At the SevenNet-0 (machine-learned potential) level, Nd2MnO4 [I4/mmm] (remark: doubtful: it relaxed to a cell whose proportions differ from the given one's by over 8%) shows a bulk modulus of 122 GPa.
At the PET-OMAD-S (machine-learned potential) level, AlAs2In4Sb3 [R3m, #160] shows a bulk modulus of 46 GPa.
At the EAM (force field) level, Co2Cu2Ni3 [Cm, #8] shows a bulk modulus of 157 GPa.
Experimentally, GaP (F-43m) has a bulk modulus of 88.2 GPa (300 K, from measured elastic constants). According to DFT (PBEsol), gallium phosphide [R-3m, #166] has a bulk modulus of 78 GPa.